tetragonal ZnSiSb2 [I-42d] / DFT-r2SCAN / cell volume per atom 27.5 Å3/atom
tetragonal ordered Mo0.5W0.5BO4 [P-4], 1/1 SL / DFT-HSE06 / maximum site-projected spin moment 1.591 μ_B
WPtRhCo [Ama2], 1 + 1 superlattice / DFT-r2SCAN / total magnetic moment per atom 0.36 μ_B/atom
tetragonal Ba2NiPtRu2Ge4 [P-4m2], 1/1 SL / DFT-PBEsol / cell volume per atom 20.5 Å3/atom
orthorhombic ZrTaSiGe3 [Pmm2], 2/2 SL / HISS / cell volume per atom 16.4 Å3/atom
cubic Ca3MgN [Pm-3m] / DFT-HSE06 / cell volume per atom 25.1 Å3/atom
tetragonal Ti4Ag [I4/mmm] / r2SCAN+D3(BJ) / cell volume per atom 16.8 Å3/atom
monoclinic MgZn3Hg2Te2Se4 [Cm] / DFT-HSE06 / enthalpy of formation -0.66 eV per atom
HfIrSi [Pnma] / DFT (LDA) / mean density of states in a window of roughly ±0.4 eV centred on E_F 0.512 states/eV per atom
trigonal ZrTaC2 [P-3m1], 3/3 SL / DFT-r2SCAN / θ_D from the mean sound velocity 644.7 K
ScNbO4 [P21212] / DFT-HSE06 / calculated band gap 4.14 eV; vs measured: ScNbO4 (monoclinic wolframite-type, P2/c): band gap 4.8 eV (powder, UV-vis diffuse reflectance)
monoclinic SrNiCuAu [Pm], 1/1 SL / MVS (remark: doubtful: the average over energy may be far from the value at the Fermi level itself, and can even change the other way) / mean density of states in a window of roughly ±0.4 eV centred on E_F 0.531 states/eV per atom